DFT results

Formula & Symmetry & Case & Method & Remark & Result & lab value \\
\hline
Sn3SSeTe & P3m1, #156 & - & r2SCAN+rVV10 & - & volume 28 Å3/atom & - \\
Fe7Ru & P-6m2 & - & DFT (r2SCAN) & - & electronic density of states near the Fermi level (within about 0.2 eV) 1.078 states/eV per atom & - \\
IrCo2NiPt4 & P4/mmm, #123 & - & DFT (PBEsol) & - & crystallographic density Dx 17.66 g/cm³; average nearest-neighbour interatomic distance 2.609 Å; lattice parameter a 3.197 Å; c 10.57 Å; mean distance between the platinum site and the 14 closest atoms 2.787 Å & - \\
ceria (CeO2) & - & -1% uniaxial deformation along [110] & PBE+D3(BJ) & - & wavenumber of the lowest-lying optical phonon at the Brillouin zone centre (negative if imaginary) 293.7 cm^-1 & - \\
rock-salt titanium nitride & - & -2% uniaxial deformation along [001] & DFT (PBEsol) & - & wavenumber of the lowest-lying optical phonon at the Brillouin zone centre (negative if imaginary) 524.7 cm^-1 & - \\
InGa3Te4 & P3m1, #156 & - & GW (G₀W₀@PBE) & - & calculated Eg (direct) 1.155 eV & - \\
MoNi & R-3m, #166 & - & DFT (PBE) & - & electronic density of states near the Fermi level (within about 0.2 eV) 1.215 states/eV per atom; average electron speed at the Fermi level 4.190 10⁵ m/s & - \\
Re3Co3Pt2 & Amm2, #38 & - & PET-OMat-S (machine-learned potential) & without LO-TO splitting & highest Γ-point phonon frequency 221 cm^-1 & - \\
InBNSb & Cm, #8 & at p = 1.5 GPa & PBE+D3(BJ) & - & lattice parameter a 4.428 Å; lattice constant b 5.598 Å; c 5.966 Å; crystallographic density Dx 6.239 g/cm³; average nearest-neighbour interatomic distance 1.793 Å; minimum distance from In to its nearest neighbors 2.271 Å & - \\
BTaO4 & I41/amd, #141 & - & DFT (PBEsol) & - & low-frequency dielectric constant 14 & - \\
spinel cadmium aluminate & - & -1.6% uniaxial deformation along [001] & DFT (PBEsol) & - & crystallographic density Dx 5.192 g/cm³; average nearest-neighbour interatomic distance 1.955 Å; minimum distance from O to its nearest neighbors 1.930 Å; longest O–X distance (X = first-shell neighbor) 2.109 Å; mean transverse strain ε_trans 0.645 % & - \\
BiSb3Se3Te3 & - & ultrathin sheet, +1% in-plane uniaxial strain perpendicular to the shortest lattice vector & HSE06@PBE & doubtful & electron affinity χ 4.5 eV & - \\
CoFe3B4 & Pm & - & MACE-MPA-0 (machine-learned potential) & - & volume 8 Å3/atom & - \\
NaBiS2 (sodium bismuth sulfide) & I41/amd, #141 & - & PBE+D3(BJ) & - & volume 23 Å3/atom & - \\
B20 cobalt monogermanide & - & - & PET-MAD-S 1.6 (machine-learned potential) & - & wavenumber of the lowest-lying optical phonon at the Brillouin zone centre (negative if imaginary) 138.2 cm^-1 & - \\
Sc4InN5 & Immm, #71 & - & DFT-LDA & - & electron band mass 0.28 m0 & - \\
TaMoS4 & P-6m2, #187 & - & r2SCAN+D3(BJ)-ATM & - & volume 19 Å3/atom & - \\
MgZnO2 & Cm, #8 & +4.5% uniaxial deformation along [010] & DFT (PBE) & - & volume 12 Å3/atom & - \\
W2GeSi3 & Amm2, #38 & under biaxial strain of -1.5% in the (001) plane & DFT (PBEsol) & - & lattice parameter a 4.500 Å; lattice constant b 4.501 Å; c 7.960 Å; crystallographic density Dx 10.80 g/cm³; average nearest-neighbour interatomic distance 2.594 Å; minimum distance from Si to its nearest neighbors 2.581 Å & - \\
MgTiO3 (magnesium titanate) & C2/m, #12 & under biaxial strain of +3% in the (001) plane & MACE-MPA-0+D3(BJ) (machine-learned potential) & without LO-TO splitting & highest Γ-point phonon frequency 810 cm^-1 & unstrained MgTiO3 (R-3): highest zone-centre phonon = 714 cm⁻¹ (powder, 293 K, Raman spectroscopy) \\
HgBa2MnO4 & P4/mmm, #123 & - & SevenNet-l3i5 (machine-learned potential) & - & wavenumber of the lowest-lying optical phonon at the Brillouin zone centre (negative if imaginary) 12.46 cm^-1 & - \\
Pb2ZrNbO6 & P4/mmm, #123 & at p = 8 GPa & DFT-LDA & - & volume 13 Å3/atom & - \\
Ga2Al3NAs4 & I-4m2 & - & DFT (r2SCAN) & - & calculated energy gap 0.9 eV & - \\
Hf2Zr3O10 & R-3m, #166 & at p = 6 GPa & DFT (PBEsol) & - & volume 10 Å3/atom & - \\